When Cu₆SnSb (space group P-6m2) is calculated with r²SCAN, Reuss's bound at 300 K, the BR (300 K, r2SCAN) is 101.9 GPa.
When kyawthuite (BiSbO₄) (space group C2/c) is calculated with DFT (r2SCAN), the volume is 13.1 Å3/atom. In the lab, it shows a volume of 12.86 Å³/atom (293 K, diffraction).
When Hg2AsO3 (space group P-31m) is calculated with r²SCAN with independent particles and HSE06's gap, at long wavelengths, the independent-particle birefringence Δn in the long-wavelength limit is 1.066 and the zero-frequency IPA refractive index n(0) is 2.27.
When InSe (space group R3m) is calculated with an independent-particle absorption spectrum (r²SCAN, shifted to HSE06's gap), the calculated absorption onset relative to the band gap is 0.09 eV, the birefringence value (Δn) at λ = 589 nm is 0.134 and the refractive index at 589 nm is 3.03.
When OsB₂ (space group Pnma) is calculated with hybrid DFT (HSE06), the volume is 9.1 Å3/atom. When OsB2 (Pmmn) is measured, the volume is 9.14 Å³/atom (diffraction).
We ran DFT (r2SCAN) on Ca2AuIn8 (space group P4/mmm) and found that its crystallographic density Dx is 7.17 g/cm³, its formation energy with respect to competing phases is 35 meV per atom, its E_coh per atom is 2.81 eV atom⁻¹ and its Fermi-level density of states is 0.40 per eV per atom.
When LiNb₃O₅F₆ (space group C2/c) is calculated with r²SCANh, the volume is 13.7 Å3/atom.
We ran r²SCAN0 on Rb2PtF6 (space group P-3m1) and found that its total (electronic + ionic) dielectric constant is 5.5.